Calculated properties

We ran LDA on orthorhombic Ru3Ba4O10 [Cmce] and found that its effective isotropic shear modulus μ is 48.0 GPa, its polycrystalline elastic modulus E is 128 GPa, its ν_iso is 0.330, its stiffness matrix element C11 is 200 GPa, its stiffness matrix element C12 is 86.4 GPa and its stiffness matrix element C13 is 91.3 GPa. We ran BEEF-vdW on monoclinic LaCsP4O12 [P2_1] and found that its atomic volume is 17.0 Å3/atom. Experiment gives LaCsP4O12 (P21) a volume of 16.23 Å³/atom (293 K, diffraction). We ran AM05 on cubic IrNb3 [Pm-3n] and found that its atomic volume is 16.6 Å3/atom. In the lab, IrNb3 (Pm-3n) shows a volume of 16.92 Å³/atom (diffraction). We ran HSE06 on monoclinic dipotassium tungstate [C2/m] and found that its atomic volume is 18.9 Å3/atom. In experiments on it, the volume is 18.36 Å³/atom (diffraction). We ran B3LYP on inyoite (CaB3O3(OH)5·4H2O) and found that its length of lattice vector a is 8.502 angstrom, its lattice parameter b is 12.339 angstrom, its cell length c is 10.734 angstrom and its β angle is 113.81 °. When hexagonal close-packed zirconium is calculated with OFR2, the stiffness matrix element C33 is 174 GPa, the stiffness matrix element C44 is 35.2 GPa and the stiffness matrix element C66 is 42.4 GPa. Experiment gives it a C33 of 165 GPa (hexagonal, single crystal, 298 K), a C44 of 32 GPa (hcp, single crystal, 298 K) and a C66 of 43.2 GPa (α, single crystal, 73 K). We ran BLYP on half-Heusler titanium nickel tin and found that its computed energy gap is 0.45 eV. When altaite (lead(II) telluride) is calculated with BEEF-vdW, the length of lattice vector a is 6.640 angstrom. In experiments on it, a = 6.46 Å (single crystal, 300 K). We ran r2SCAN with its own U and V on pyrite-type MnSe2 [Pa-3] (on the r2SCAN structure) and found that its spin contribution to the Mn magnetic moment is 4.57 Bohr magnetons. Experiment gives MnSe2 (Pa-3) an ordered moment of 5 μB (cubic, for Mn, 4.2 K). When cubic Os2RbO6 [Fd-3m] is calculated with vdW-DF2, the spin contribution to the Os magnetic moment is 0.00 Bohr magnetons. When orthorhombic Sn2BaS5 [Pccn] is calculated with HSE06, the computed minimum direct band gap is 2.68 eV. We ran BLYP on B1 chromium mononitride (remark: in the listed cell's axes, as a mean over any domains of the calculated Pmmn structure) and found that its stiffness matrix element C11 is 472 GPa, its stiffness matrix element C12 is 108 GPa, its stiffness matrix element C13 is 108 GPa, its stiffness matrix element C33 is 472 GPa, its stiffness matrix element C44 is 125 GPa and its stiffness matrix element C66 is 125 GPa. Experiment gives CrN (Fm-3m) a C11 of 540 GPa (film, X-ray diffraction strain analysis of a polycrystalline coating).